Calculated properties

Formula	Symmetry	Case	experiment	Theory	Remark	Result
HfTa2S2Se4	P3m1	+1.5% biaxial strain in the (0001) plane	-	LDA	-	density of electronic states g(E) within roughly 0.2 eV on either side of the Fermi level 0.655 states/eV per atom
bismuth oxytelluride	#139	(100) plane strained biaxially by +2.4%	-	SCAN+rVV10	-	density of electronic states g(E) within roughly 0.2 eV on either side of the Fermi level 0.057 states/eV per atom; E_strained − E_unstrained 8.295 meV per atom; mean in-plane stress σ_∥ (positive = tensile) 2.880 GPa
Co₃Os₂Ge	#164	-	-	PBEsol	-	ΔE_f 0.16 eV per atom
Al₃BN₂Sb₂	#6	-	-	r2SCAN+D4+SOC	-	density of electronic states g(E) within roughly 0.2 eV on either side of the Fermi level 0.231 states/eV per atom
Ag₂MgGeSe₄	#40	-	-	sX-LDA	-	theoretical band-gap energy 0.95 eV
MgCaRb₂Sb₂	#115	constrained to the Rb₂CaMgBi₂ lattice	-	HSE06	-	bulk modulus B_0 16 GPa
C₁₄H₃₀Cl₂N₄O₈	#1	-	-	HSE06+D3(BJ)	-	theoretical min. direct gap 6.190 eV
C₁₄H₄S₁₂	#4	-0.8% [100] uniaxial strain	-	DD-r2SCANH	-	theoretical band-gap energy 2.98 eV
Co₃Ir₄V	#139	-	-	BLYP	doubtful: it includes the strain energy of another functional's geometry	ΔE_f -0.15 eV per atom
ZnNiPt₂	#139	AFM stacking of FM (110) layers	-	PBEsol	-	net magnetization 0.00 Bohr magnetons per atom
cubic perovskite Rh₃YB	-	-	band gap = 0 eV (a metal, no gap)	v2-sregTM	-	theoretical band-gap energy 0.00 eV
H₂Ca₂O₃	#164	-0.8% [11-20] uniaxial strain	-	ωB97X	-	theoretical band-gap energy 10.43 eV
AlBiO₃	#160	-	-	r2SCAN	-	strong-absorption edge at α = 10 × 10⁴ cm⁻¹ 3.940 eV; reflectivity at 589 nm 17.29 %; RI at 589 nm 2.424; Im(ñ) at 589 nm 0.000; RI at 193 nm 2.552; Im(ñ) at 193 nm 1.637
KO₃I	#11	-	KO3I (P1): volume = 17.76 Å³/atom (diffraction)	PBEsol	-	mean atomic volume 18.9 Å3/atom
Al₄Pd₅Lu	#123	-	-	r2SCAN	doubtful	density of electronic states g(E) within roughly 0.2 eV on either side of the Fermi level 0.361 states/eV per atom
Cu₂SrO₄	#88	-	-	r2SCAN	doubtful	harmonic mean of the directional hole effective masses 8.973 m₀